Simulation summary

* bismuth pyrostannate (C2/m): HSE06 electron band mass 0.57 m_0
* MgTi<sub>2</sub>Rh<sub>3</sub> (P4/mmm): PBEsol volume 15 Å^3/atom
* TiTaGaC (P-3m1), (0001)-plane biaxial strain: -3%: LDA electronic DOS in a window of about ±0.2 eV centered on the Fermi energy 0.271 states/eV per atom
* CrPt4 (I4/m): LAK (remark: not the ground state) electronic DOS in a window of about ±0.2 eV centered on the Fermi energy 1.269 states/eV per atom, maximum local spin moment 0.283 Bohr magnetons
* CoZn<sub>2</sub>Al<sub>6</sub> (P-62m): SCAN formation energy -0.2 eV atom⁻¹
* ordered Ca<sub>2</sub>SnTe<sub>3.5</sub>Se<sub>0.5</sub> (Pm): LDA formation energy -1.0 eV atom⁻¹
* Na<sub>2</sub>Li<sub>2</sub>SnO<sub>4</sub> (C2/m), uniaxially strained by +3% along [100]: r2SCAN (remark: without LO-TO splitting) highest Γ-point phonon frequency 603 cm⁻¹
* In<sub>7</sub>N<sub>2</sub>P<sub>4</sub>As (R3m): r2SCAN volume 23 Å^3/atom
* CsInCl<sub>2</sub> (C2/c): r2SCAN static dielectric constant 11
* Ga<sub>2</sub>Si<sub>2</sub>O<sub>7</sub> (C2/m): HSE06 theoretical smallest valence-to-conduction band gap at the same k-point 5.740 eV
* LaAg<sub>2</sub>Pt<sub>3</sub> (Cmmm): HSEsol theoretical band gap 0.0 eV
* Ti<sub>3</sub>TaN (Pm-3m): LDA (remark: without LO-TO splitting) highest Γ-point phonon frequency 630 cm⁻¹
* Na2LiAsSe4 (I-4): PBEsol (remark: doubtful: the cell is unstable against strain in DFT) elastic modulus C<sub>11</sub> 38.73 GPa, elastic modulus C<sub>12</sub> 21.48 GPa, elastic modulus C<sub>13</sub> 18.39 GPa, elastic modulus C<sub>33</sub> 25.08 GPa, elastic modulus C<sub>44</sub> 10.00 GPa
* Mn2Fe2Ni (I4mm), +0.5% uniaxial strain along [001]: r2SCAN average lateral strain -0.407 %
* Y<sub>3</sub>Ga (Pm-3m): HSE06 (remark: doubtful: it includes the strain energy of another functional's geometry) formation energy -0.2 eV atom⁻¹
* PdAuNi<sub>2</sub>Sn<sub>8</sub> (I4/mmm): AM05 volume 22 Å^3/atom
* AgP<sub>3</sub>O<sub>6</sub> (P2/m): r2SCAN electron band mass 1.33 m_0
* NbRh<sub>5</sub> (Cmmm): r²SCAN+SOC volume 14 Å^3/atom
* GeSi4 (I-4m2), at 1.5 GPa: HSE06 length of lattice vector a 3.860 Å, length of lattice vector c 27.23 Å, ρ<sub>calc</sub> 3.028 g/cm^3, nearest-neighbor distance averaged over all atoms 2.355 Å, shortest bond length from Si to its first coordination sphere 2.348 Å, maximum distance from Si to its first-shell neighbors 2.381 Å
* Al<sub>3</sub>N<sub>2</sub>Sb (I-4m2): PBEsol (remark: without LO-TO splitting) highest Γ-point phonon frequency 712 cm⁻¹
* Ca<sub>2</sub>CrSbO<sub>6</sub> (C2/m): r2SCAN formation energy -2.6 eV atom⁻¹
* Sr2CN2F2 (P-3m1), +1% uniaxial strain along [1-100], other dimensions held: HSE06 theoretical band gap 4.9 eV
* Ta3Pd (Cmmm): LDA lowest zone-center optical phonon frequency (negative if imaginary) 62.48 cm⁻¹
* Sr<sub>2</sub>IrZn (Amm2): PBEsol electronic DOS in a window of about ±0.2 eV centered on the Fermi energy 0.482 states/eV per atom, average Fermi velocity 4.231 10⁵ m/s, G<sub>H</sub> 21.29 GPa, aggregate Young's modulus Y (VRH) 54.29 GPa, direction-averaged Drude plasma frequency 3.316 eV, direction-averaged resistivity scaling figure of merit (ρ<sub>0λ</sub>) 23.24 10⁻¹⁶ Ω m²
* MgCdZnSe2S (C2): r2SCAN static dielectric constant 9
* ordered In<sub>0.5</sub>Ga<sub>0.5</sub>Al<sub>2</sub>NAs<sub>2</sub> (Cm): r2SCAN electronic DOS in a window of about ±0.4 eV centered on the Fermi energy 0.066 states/eV per atom, E<sub>mix</sub> (ref. InAl<sub>2</sub>NAs<sub>2</sub> and GaAl<sub>2</sub>NAs<sub>2</sub>, both P3m1) -5.559 meV per atom
* BaLuO<sub>6</sub>I (P312): r²SCAN+D4 static dielectric constant 10
* tetragonal perovskite barium titanium oxide, (110)-plane biaxial strain: -2.4%: PBEsol (remark: without LO-TO splitting) highest Γ-point phonon frequency 503 cm⁻¹; vs observed: unstrained BaTiO3 (P4mm): highest zone-centre phonon = 515 cm⁻¹ (single crystal, Raman)
* TaW<sub>3</sub>Ag<sub>2</sub> (Cmmm): HISS electronic DOS in a window of about ±0.2 eV centered on the Fermi energy 0.484 states/eV per atom
* OsIr<sub>7</sub> (Fm-3m): HSE06 volume 14 Å^3/atom
* A15 Nb<sub>3</sub>Rh: r2SCAN length of lattice vector a 5.145 Å, ρ<sub>calc</sub> 9.304 g/cm^3, nearest-neighbor distance averaged over all atoms 2.649 Å, minimum pair distance r<sub>min</sub> around Rh sites 2.876 Å; vs observed: a = 5.137 Å (A15)
* MgCu2GeSe4 (I-42m), -1.5% uniaxial strain along [001]: revPBE0 theoretical smallest valence-to-conduction band gap at the same k-point 1.943 eV